{"formula": "Ag1 Pt2 Ru1", "sg": "P4/mmm", "xc": "LAK", "formation enthalpy [eV atom⁻¹]": -0.01}
{"formula": "Ag1 Cu2 Fr1 Se2", "sg": "C2/m", "xc": "DFT (PBEsol)", "wavenumber of the lowest-lying optical phonon at the Brillouin zone centre (negative if imaginary) [cm^-1]": 44.39, "average electronic part of the relative permittivity": 5.545, "polarization-averaged long-wavelength refractive index": 2.355}
{"formula": "Au1 Ga7", "sg": "Fm-3m", "xc": "DFT (LDA)", "electronic density of states near the Fermi level (within about 0.2 eV) [states/eV per atom]": 0.324}
{"formula": "Cd2 Hg1 S1 Se1 Te1", "sg": "C2", "xc": "DFT (PBEsol)", "remark": "doubtful: it relaxed to a cell whose proportions differ from the given one's by over 8%", "highest phonon frequency at q = 0 for the cell used in the calculation [cm^-1]": 265.1, "enthalpy of mixing ΔH_mix from the Imm2 end members Cd2HgSeTe2 and Cd2HgSeS2 [meV atom⁻¹]": 6.601}
{"formula": "Al1 As4 Ga1 In4 P2", "sg": "Cm", "case": "+1.5% biaxial strain parallel to (001), zero out-of-plane strain", "xc": "PET-MAD-S 1.6+D3(BJ) (machine-learned potential)", "E_strain [meV atom⁻¹]": 5.357, "direction-averaged in-plane stress σ_ip (positive for tension) [GPa]": 2.192}
{"formula": "Co1 Ru1 Sc2", "sg": "Fm-3m", "xc": "DFT (r2SCAN)", "remark": "without LO-TO splitting", "highest optical phonon frequency at Γ [cm^-1]": 276}
{"formula": "O2 Te1 Y2", "sg": "P-3m1", "xc": "MACE-MPA-0 (machine-learned potential)", "volume [Å³ per atom]": 19.5}
{"formula": "Hg4 S1 Se2 Te1", "sg": "I-42m", "xc": "DFT (PBEsol)", "remark": "without LO-TO splitting", "highest optical phonon frequency at Γ [cm^-1]": 241}
{"formula": "Bi2 Ge1 O5", "sg": "Cmc2_1", "case": "ε_biax = +1% in the (001) plane", "xc": "r2SCAN+rVV10", "volume [Å³ per atom]": 14.5, "measured": "unstrained Bi2 Ge1 O5 (Cmc21): volume = 14.46 Å³/atom (diffraction)"}
{"formula": "Al1 Ga3 O8 Zn2", "sg": "R-3m", "case": "ε_biax = +1.5% in the (0001) plane", "xc": "HSE06+BSE", "589 nm refractive index with excitonic contributions included": 1.934}
{"formula": "Au5 Ba1 Zn1", "sg": "I-4m2", "xc": "DFT (r2SCAN)", "formation enthalpy [eV atom⁻¹]": -0.41}
{"formula": "rhombohedral BaTiO3", "sg": "R3m", "case": "at 16 GPa", "xc": "DFT (PBEsol)", "remark": "without LO-TO splitting", "highest optical phonon frequency at Γ [cm^-1]": 533, "measured": "BaTiO3 (R3m) at ambient pressure: highest zone-centre phonon = 522 cm⁻¹ (single crystal, Raman scattering)"}
{"formula": "Al5N2P2As", "sg": "R3m", "case": "-3% uniaxial strain along [1-100], other dimensions held", "xc": "DFT (LDA)", "theoretical VBM–CBM gap [eV]": 0.00}
{"formula": "Li2Be2PBi", "sg": "P4mm", "xc": "HLE17", "theoretical lowest direct bandgap [eV]": 1.359}
{"formula": "K3 Na1 O10 S4", "sg": "Pm", "xc": "DFT (PBEsol)", "formation enthalpy [eV atom⁻¹]": -1.63}
{"formula": "Ge6 S2 Se1 Te3", "sg": "Cm", "xc": "EV93", "CBM effective mass [m_0]": 0.17}
{"formula": "Hf2Mo3Pt", "sg": "R-3m", "case": "on the lattice of Hf2Ta3Pt", "xc": "DFT (PBEsol)", "remark": "without LO-TO splitting", "highest optical phonon frequency at Γ [cm^-1]": 252}
{"formula": "Ta2NbAsP2", "sg": "Amm2", "xc": "PET-MAD-S 1.6 (machine-learned potential)", "volume [Å³ per atom]": 16.4}
{"formula": "Ta2Al", "sg": "Fmmm", "xc": "DFT (r2SCAN)", "volumetric mass density [g/cc]": 12.53, "average nearest-neighbor distance [angstrom]": 2.794, "a [angstrom]": 3.531, "lattice parameter b [angstrom]": 4.392, "unit-cell parameter c [angstrom]": 13.29, "mean Ta-site bond distance (CN = 8) [angstrom]": 2.835, "measured": "Ta2Al (P42/mnm): density = 12.774 g/cm³ (X-ray)"}
{"formula": "Na2CoSnO4", "sg": "P2/m", "xc": "hybrid DFT (HSE06)", "volume [Å³ per atom]": 11.4}
{"formula": "Mo1 Sn1 W1", "sg": "I4/mmm", "case": "ε_biax = -0.5% in the (001) plane", "xc": "DFT (PBEsol)", "volume [Å³ per atom]": 18.3}
{"formula": "Al4 Ti5 Y1", "sg": "P4/mmm", "xc": "BEEF-vdW", "volume [Å³ per atom]": 17.6}
{"formula": "TaZr2S6", "sg": "P-3m1", "case": "on the lattice of TaZr2Se6", "xc": "HSE06+D3(BJ)", "electronic density of states near the Fermi level (within about 0.2 eV) [states/eV per atom]": 0.246}
{"formula": "As2 S1 Te2", "sg": "R-3m", "xc": "GW (G0W0@HSE06)", "theoretical lowest direct bandgap [eV]": 0.907}
{"formula": "Ge1 I2 Sr4 Te1", "sg": "P2/m", "case": "+3% [100] uniaxial strain", "xc": "DFT (PBEsol)", "volume [Å³ per atom]": 37.6}
{"formula": "ZrPt2S2Te4", "sg": "P3m1", "case": "at 0.5 GPa", "xc": "hybrid DFT (HSE06)", "electronic density of states near the Fermi level (within about 0.2 eV) [states/eV per atom]": 0.236}
{"formula": "Ba2AlNbO6", "sg": "Fm-3m", "case": "at 3 GPa", "xc": "DFT (r2SCAN)", "volume [Å³ per atom]": 12.5}
{"formula": "α-quartz SiO2", "sg": "P3221", "case": "at 4.5 GPa", "xc": "M06-SX", "theoretical lowest direct bandgap [eV]": 8.907, "measured": "SiO2 (P42/mnm) at ambient pressure: optical gap = 8.75 eV (single crystal, 290 K, optical absorption threshold)"}
{"formula": "Cu1 Mo3", "sg": "Immm", "case": "at the lattice parameters of Mo3Ag", "xc": "SG4", "electronic density of states near the Fermi level (within about 0.2 eV) [states/eV per atom]": 0.830, "mean Fermi speed [10⁵ m/s]": 3.869}
{"formula": "Al1 In1 Na2 Se4", "sg": "I-4", "xc": "DFT (r2SCAN)", "a [angstrom]": 6.680, "unit-cell parameter c [angstrom]": 10.12, "volumetric mass density [g/cc]": 3.705, "average nearest-neighbor distance [angstrom]": 2.541, "avg. distance from Se to its 4 NNs [angstrom]": 2.692}
{"formula": "Ru1 Zn3", "sg": "Pmmm", "xc": "DFT (r2SCAN)", "volumetric mass density [g/cc]": 9.003, "average nearest-neighbor distance [angstrom]": 2.607, "a [angstrom]": 2.652, "lattice parameter b [angstrom]": 3.887, "unit-cell parameter c [angstrom]": 5.319, "mean Zn-site bond distance (CN = 12) [angstrom]": 2.692}
{"formula": "Nb1 Ru2 Zr1", "sg": "Fm-3m", "xc": "DFT (PBEsol)", "electronic density of states near the Fermi level (within about 0.2 eV) [states/eV per atom]": 0.925, "mean Fermi speed [10⁵ m/s]": 3.618, "polarization-averaged intraband plasma energy [eV]": 4.873, "product of resistivity and electron mean free path, averaged over directions [10⁻¹⁶ Ω m²]": 10.03}